crystal	symmetry	case	measured	functional	remark	result
ordered Cd0.5Hg0.5S0.5Te0.5	P3m1	ε_[0001] = +2.4%, uniaxial	-	AM05	-	volume per atom 30 A^3/atom
rock-salt MgS	Fm-3m	at 2.5 GPa	-	r2SCAN0	-	calculated minimum direct band gap 6.277 eV
ordered W0.5Mo0.5Se1.25Te0.75	P3m1	ε_[11-20] = -3%, uniaxial	-	HSE06@PBE	doubtful: the k-points may have missed a band edge, or a crossing of bands	calculated band-gap energy 0.8 eV
WHfN2	P3m1	-	-	PET-OMat-S (machine-learned potential)	-	minimum optical phonon frequency ω_min at the Γ point (imaginary modes negative) 100.9 cm^-1
cubic BiK3	-	ε_[110] = +2%, uniaxial	unstrained BiK3 (P63/mmc): volume = 45.17 Å³/atom (diffraction)	SevenNet-l3i5+D3(BJ) (machine-learned potential)	-	volume per atom 39 A^3/atom
BeTeO4	I-4	-	-	r²SCAN	-	ρ 3.746 g/cm3; mean nearest-neighbour (NN) spacing 1.655 angstrom; unit cell dimension a 4.911 angstrom; c-axis lattice parameter 7.373 angstrom; ⟨d⟩ from the Te site to its 4 NNs 1.816 angstrom
ordered In0.5Al0.5Sb	P-4m2	-	-	PBE0	-	calculated minimum direct band gap 1.942 eV
ordered RbCl0.5Br0.5	P4/mmm	-1.5% equibiaxial strain in (001)	-	GW (G0W0 from PBE)	-	calculated minimum direct band gap 6.586 eV
AlMg10As	Amm2	-	-	MACE-MPA-0 (machine-learned potential)	-	formation energy per atom 0.0 eV atom⁻¹
KScSn2O6	Amm2	-	-	PBE	-	formation energy per atom -1.9 eV atom⁻¹
ordered KTa0.5Nb0.5O3	P4/mmm	-	-	LDA	without LO-TO splitting	highest phonon wavenumber at q = 0 (without LO–TO splitting) 863 cm^-1
CdMg3F8	C2/m	-	-	revPBE+D3(BJ)	-	volume per atom 13 A^3/atom
BiTiO3	Pm-3m	-	-	PBEsol	without LO-TO splitting	highest phonon wavenumber at q = 0 (without LO–TO splitting) 537 cm^-1
half-Heusler CoTiAs	F-43m	shear strain of +3% between the [001] and [110] directions	-	PET-OMAD-S (machine-learned potential)	without LO-TO splitting	highest phonon wavenumber at q = 0 (without LO–TO splitting) 287 cm^-1
MnS	P6_3/mmc	-	MnS (F-43m): volume = 21.95 Å³/atom (diffraction)	LDA	not the ground state	volume per atom 12 A^3/atom
Fe2GaAs	P21	-1% biaxial strain in the (001) plane	-	LDA	-	longest Ga bond length in the first coordination shell 2.869 angstrom; relative change in the (001) interplanar spacing 1.033 %